DFT results

We ran PBEsol on Cd₃Sn₂S₃Se₂ in R3m, no. 160 (external pressure of 2 GPa) and found that its mean atomic volume is 21.7 A^3/atom.
When ScSbSe in P4/nmm, no. 129 (under uniaxial strain of +1.5% in the [001] direction) is calculated with HSE06, the mean atomic volume is 24.2 A^3/atom.
When LaAg₂Si₂ in Fmmm, no. 69 is calculated with r²SCAN, the mean atomic volume is 19.8 A^3/atom. Experimentally, LaAg2Si2 (I4/mmm) has a volume of 19.63 Å³/atom (diffraction).
When BaIrSnO₆ in P312, no. 149 is calculated with MACE-MPA-0 (machine-learned potential) (remark: not the ground state), the mean atomic volume is 16.5 A^3/atom.
We ran PBEsol on Ga₂Al₃BN₂As₄ in Cm, no. 8 and found that its mean atomic volume is 17.3 A^3/atom.
When KRbTl2O2 in Cm (-0.8% biaxial strain in the (010) plane) is calculated with PET-OMat-S+D3(BJ) (machine-learned potential), the mean atomic volume is 24.2 A^3/atom.
We ran HSE06 on BaZnGa in Imm2, no. 44 and found that its mean atomic volume is 26.9 A^3/atom.
When LuBS₃ in C2/m, no. 12 is calculated with PET-OMAD-S (machine-learned potential), the mean atomic volume is 17.0 A^3/atom.
We ran BEEF-vdW on open-framework elemental silicon (Si24) (under uniaxial strain of -0.8% in the [010] direction) and found that its mean atomic volume is 21.8 A^3/atom. Experimentally, unstrained Si (Fd-3m) has a volume of 20.02 Å³/atom (diffraction).
When AlAsO₄ (aluminum orthoarsenate) in Cmmm, no. 65 is calculated with LDA, the mean atomic volume is 8.9 A^3/atom. In the lab, AlAsO4 (P3121) shows a volume of 13.66 Å³/atom (diffraction).
We ran LDA on SrMg₂Zn₂ in C2/m, no. 12 and found that its mean atomic volume is 23.3 A^3/atom.
We ran AM05 on Hf₂CuC in P6₃/mmc, no. 194 and found that its mean atomic volume is 15.0 A^3/atom.
We ran BEEF-vdW on BeZn₂Se₃ in P3m1, no. 156 and found that its mean atomic volume is 21.9 A^3/atom.
We ran HSE06 on Cd₂Ge in Fm3̄m, no. 225 and found that its mean atomic volume is 23.5 A^3/atom.
We ran LDA on K2Na2GeO4 in C2/m and found that its mean atomic volume is 14.0 A^3/atom.
We ran r²SCAN on Sc₂Nb₂O₇ in C2/m, no. 12 and found that its mean atomic volume is 13.7 A^3/atom.
When K₂CdPbO₄ in P2/m, no. 10 is calculated with HISS+SOC, the mean atomic volume is 15.0 A^3/atom.
When AgCuBi in I4mm, no. 107 is calculated with optB86b-vdW, the mean atomic volume is 19.9 A^3/atom.
We ran HSE12s on CuAgHgGeS₃Te in P1, no. 1 and found that its mean atomic volume is 23.7 A^3/atom.
When TaZn₅ in P6̄2m, no. 189 is calculated with HSE06, the mean atomic volume is 15.1 A^3/atom.
We ran r²SCAN+D3(BJ) on BiSeCl (bismuth selenide chloride) in P3m1, no. 156 and found that its mean atomic volume is 29.8 A^3/atom.
We ran PBEsol on WNbGe2Si2 in Cm and found that its mean atomic volume is 14.6 A^3/atom.
We ran PBEsol on SrCa2NSb in P4/mmm and found that its mean atomic volume is 23.8 A^3/atom.
We ran SCAN on TaRu₄Al₃ in Pmmm, no. 47 and found that its mean atomic volume is 13.7 A^3/atom.
When GaAl₃As₄ in I4̄2m, no. 121 is calculated with PBEsol, the mean atomic volume is 22.9 A^3/atom.
We ran r²SCAN on SnGe3O8 in P2/m and found that its mean atomic volume is 10.0 A^3/atom.
We ran HSE06 on La2AgIn3 in P3m1 and found that its mean atomic volume is 27.8 A^3/atom.
When NaLu2NbO6 in R3 is calculated with r²SCAN, the mean atomic volume is 13.1 A^3/atom.
When InGa₅Se₅S in Cm, no. 8 (external pressure of 1 GPa) is calculated with r²SCAN+D3(BJ), the mean atomic volume is 24.0 A^3/atom.
We ran r²SCAN on RuRhAl₂ in Fm3̄m, no. 225 and found that its mean atomic volume is 13.2 A^3/atom.
When wurtzite beryllium monoxide in P6₃mc, no. 186 (under uniaxial strain of -2.25% in the [0001] direction) is calculated with PET-OMAD-S (machine-learned potential), the mean atomic volume is 6.8 A^3/atom. As measured, unstrained BeO (P63mc) has a volume of 6.90 Å³/atom (diffraction).
When Zr₂N₂Se in P6₃/mmc, no. 194 is calculated with PET-OMAD-S+D3(BJ) (machine-learned potential), the mean atomic volume is 14.6 A^3/atom.